Simulation summary

When ZnNbF$_{6}$ (Pmn2$_{1}$) is calculated with DFT-r2SCAN (remark: the magnetic order is undecided), the magnetic moment is 0.1 μB per atom.

When NiGe$_{4}$ (R$\bar{3}$m) is calculated with DFT-r2SCAN, the formation energy is -0.1 eV per atom.

We ran r²SCAN+rVV10 on Ni2MoS5 (P21/m) and found that its magnetic moment is 0.0 μB per atom.

When Na2BeCl4 (Pnma) is calculated with r²SCAN0, the calculated band gap is 8.2 eV.

We ran DFT-r2SCAN on La5Ga2O2 (Ima2) and found that its density is 5.95 g/cm³, its energy above competing phases is 56 meV/atom, its cohesive energy is 5.09 eV/atom and its states at Fermi level is 0.57 per eV per atom.

We ran r²SCAN+U on BaSrTiF$_{6}$ (P4/nmm) and found that its density is 4.33 g/cm³ and its energy above competing phases is 163 meV/atom.

We ran DFT-r2SCAN on molybdenum iron boride (P4/mbm) and found that its formation energy is -0.5 eV per atom.

When Ba$_{2}$CuSe$_{3}$ (P4/nmm) is calculated with DFT-r2SCAN, the density is 5.43 g/cm³, the energy above competing phases is 2 meV/atom, the cohesive energy is 4.26 eV/atom and the states at Fermi level is 0.24 per eV per atom.

We ran DFT-r2SCAN on NiAl$_{3}$SiN$_{5}$ (Pmna) and found that its density is 3.92 g/cm³, its energy above competing phases is 63 meV/atom and its cohesive energy is 5.62 eV/atom.

When MgRu$_{2}$O$_{5}$ (C2/c) is calculated with DFT-r2SCAN, the magnetic moment is 0.0 μB per atom.

We ran r²SCAN+rVV10 on Ti$_{2}$VTeSe$_{4}$ (P6$_{3}$/mmc) and found that its formation energy is -0.9 eV per atom.

We ran DFT-HSE06 on NaMn$_{3}$CrSe$_{5}$ (Ama2) and found that its volume is 20 Å³ per atom.

When TiMn$_{4}$Al$_{3}$ (R$\bar{3}$m) is calculated with DFT-r2SCAN, the shear modulus is 63 GPa and the Young's modulus is 155 GPa.

When FeAlGe$_{2}$ (P4$_{2}$/mnm) is calculated with DFT-r2SCAN, the largest atomic moment is 1.86 μB, the magnetisation is 0.33 T, the size of the spin polarisation at Fermi level is 22 % and the lead of parallel spins over the best other order is 52 meV per magnetic atom.

When Fr2CsSb (Fm-3m) is calculated with r²SCAN+rVV10, the shear modulus is 5 GPa and the Young's modulus is 14 GPa.

As measured, Al2O3 (R-3c) has a volume of 8.47 Å³/atom (diffraction) and a bulk modulus of 257 GPa (corundum). When sapphire (aluminum oxide) is calculated with AFQMC on the volume (with the RPA's size correction), the volume by AFQMC is 8.58 Å³ per atom, the correction by AFQMC to the volume is 0.9 % and the bulk modulus by AFQMC is 249 GPa.

We ran DFT-r2SCAN on CuHf$_{2}$O$_{5}$ (P$\bar{1}$) and found that its largest atomic moment is 0.64 μB, its magnetisation is 0.00 T and its lead of parallel spins over the best other order is -36 meV per magnetic atom.

When Bi$_{2}$CuInO$_{6}$ (P$\bar{1}$) is calculated with r²SCAN+rVV10, the largest atomic moment is 0.57 μB and the magnetisation is 0.00 T.

We ran r²SCAN+rVV10 on RuTeS (Pmn2$_{1}$) and found that its volume is 19 Å³ per atom.

When Fe$_{2}$CoSi (P4/nmm) is calculated with DFT-r2SCAN, the density is 7.57 g/cm³, the energy above competing phases is 2 meV/atom, the cohesive energy is 5.01 eV/atom and the states at Fermi level is 0.55 per eV per atom.

When CoPtGa$_{2}$O$_{6}$ (Ibca) is calculated with DFT-HSE06, the formation energy is -1.4 eV per atom.

We ran r²SCAN+rVV10 on YZr4O3N3I4 (Pmm2) and found that its volume is 22 Å³ per atom.

We ran DFT-r2SCAN on ZrMnAu$_{2}$ (P4/nmm) and found that its volume is 18 Å³ per atom.

We ran DFT-r2SCAN on Pd$_{3}$B$_{2}$ (C2/m) and found that its magnetic moment is 0.0 μB per atom.